compound	space group	case	functional	remark	result	expt.
O₄VW	P2₁/c	-	DFT-PBE	-	lattice constant a 5.569 Å; lattice constant b 4.732 Å; lattice constant c 5.610 Å; density 7.503 g/cm³; mean distance to the nearest neighbour 1.968 Å; β of the conventional cell 116.5 °	-
NaCl-type SrTe	-	-	GW (G0W0 from PBE)	-	calculated smallest direct gap 3.646 eV	smallest direct gap 3.6 eV (optical spectroscopy)
AlAsPSc	Pmn2₁	-	PET-OMat-S (machine-learned potential)	without LO-TO splitting	highest zone-center phonon 392 cm⁻¹	-
CrNaO₂	C2/m	-	revTPSS	-	magnetic moment 0.00 μB per atom	-
Ni	Fm3̄m	-	DFT (LDA)	-	elastic Debye temperature 528.9 K	Debye temperature 450 K (low-temperature value)
In2TeS	Fmmm	-	MACE-MPA-0 (machine-learned potential)	-	volume 31.2 Å³ per atom	-
HfS₂Se₂Zr	P3̄m1	-	PBE+D3(BJ)	-	volume 22.9 Å³ per atom	-
GaSe	-	freestanding sheet, +1.5% in-plane uniaxial strain perpendicular to the shortest lattice vector	r2SCAN+D3(BJ)-ATM	-	calculated band gap 2.40 eV	-